Calculated properties

Formula; Space group; Case; Functional; Remark; Result; lab value
beta-AlGaO3; -; -1% (001) biaxial strain; PBEsol; -; effective mass of electrons 0.31 m_0; -
Li2MnP2O8; C2/c; -; r2SCAN; -; magnetic moment 0.23 μB per atom; -
InGa5P6; R3; -; HSE06@PBE; -; calculated bandgap energy 2.02 eV; -
Nb2CN; P4/mmm; -; LDA; doubtful; density of states N(E) averaged over approximately E_F ± 0.4 eV 0.473 states/eV per atom; -
YInAlN3; P3m1; -3% biaxial strain in the (0001) plane, other dimensions held; PBEsol; -; effective mass of electrons 0.43 m_0; -
InSc2YN4; No. 99; 7.5 GPa; HSE06; -; calculated bandgap energy 1.40 eV; -
Y2PdInPb4; P4/mmm; -; PBE+SOC; -; density of states N(E) averaged over approximately E_F ± 0.2 eV 0.499 states/eV per atom; -
WMoS4; P-6m2; +1.5% biaxial strain in the (0001) plane; GW (G₀W₀@PBE); -; calculated bandgap energy 1.16 eV; unstrained WMoS4 (alloy, P63/mmc): band gap 1.4 eV (photoluminescence at ambient conditions)
hexagonal close-packed palladium; -; -; SevenNet-l3i5 (machine-learned potential); -; bulk modulus K 164 GPa; Pd (fcc, Fm-3m): bulk modulus 189 GPa
ordered Sn0.25Si0.75O2; No. 12; 9 GPa; HSE06; -; calculated E_g^dir 5.746 eV; -
ordered Cs0.25Rb0.75Au; No. 229; -; r2SCAN; -; "lattice parameter a 8.304 Å; density ρ 6.827 g/cm3; average nearest-neighbor distance 3.596 Å"; -
Ta3HfSi4; No. 6; -; PBE; -; calculated bandgap energy 0.00 eV; -
Ge2GaSb3Te4Se4; No. 8; -; PBEsol; -; mean atomic volume 27.5 Å³ per atom; -
Bi2PrO4I; No. 123; 8 GPa; PBE+U; -; magnetic moment 0.25 μB per atom; -
CsNaO8I2; R-3m; -; PBEsol; -; calculated bandgap energy 2.32 eV; -
Ag5CuSn6; P-3m1; -0.5% biaxial strain in the (0001) plane; PBE+D3(BJ); -; "density of states N(E) averaged over approximately E_F ± 0.4 eV 0.352 states/eV per atom; avg. in-plane stress (+ = tension) -0.710 GPa"; -